PbLaTi2O6 in R32 / SCAN (remark: doubtful: it includes the strain energy of another functional's geometry) / energy of formation -3.13 eV per atom
orthorhombic NiGe in Pnma, -1.5% uniaxial strain along [100] / PET-OMat-S (machine-learned potential) / volume 13.6 Å³ per atom [experimental value: unstrained NiGe (Pnma): volume 13.40 Å³/atom (diffraction)]
RuIrO4 in Cmmm, (100) in-plane biaxial strain of -2.25%, no out-of-plane cell relaxation / vdW-DF2 / density of states within about 0.2 eV of the Fermi level 0.495 states/eV per atom / energy relative to the unstrained cell 23.89 meV/atom / mean in-plane stress, positive in tension -15.85 GPa
PbV3O8 in Cmmm / DFT (PBEsol) / volume 10.8 Å³ per atom
WP2 in C2/m, shear strain of +3% between the [010] and [001] directions / DFT (PBEsol) / density of states within about 0.2 eV of the Fermi level 0.266 states/eV per atom / energy relative to the unstrained cell 3.315 meV/atom / shear stress 2.412 GPa
AlTaO4 in Cmc2_1, uniaxially strained by -3% along [001] / DFT-LDA (remark: doubtful) / hole mass (harmonic mean over directions) 1.185 m_e
BaPbH6 in R-3m, 8 GPa / WC / volume 11.1 Å³ per atom
L12 YAl3 in Pm-3m / DFT (PBEsol) / energy of formation -0.45 eV per atom [experimental value: YAl3 (P63/mmc): formation enthalpy -185.6 kJ/mol, or -0.4809 eV/atom (Calvet calorimetry)]
ScSbSe2Te, two-dimensional crystal / DFT-LDA (remark: doubtful) / electron affinity 3.99 eV
PtCu4Al2 in R3m, uniaxially strained by -0.8% along [0001] / EAM (force field) / energy relative to the unstrained cell 0.379 meV/atom / uniaxial stress, positive in tension -1.143 GPa
211 MAX phase V2AlC / WC / density of states within about 0.2 eV of the Fermi level 0.564 states/eV per atom
ordered Hf0.375Zr0.625Si in Pm / rVV10 (remark: doubtful: it includes the strain energy of another functional's geometry) / energy of formation -0.78 eV per atom